Computed values

UGa3 intermetallic (No. 123); HSE06 (remark: not the ground state); DOS within ~0.4 eV of EF 0.362 states/eV per atom; largest atomic spin magnetic moment 2.368 μ_B [experiment: UGa3 (Pm-3m): ordered moment = 0.7 μB (for U)]
La9Ni2Sn3 (P-3m1); PBEsol; DOS within ~0.4 eV of EF 1.002 states/eV per atom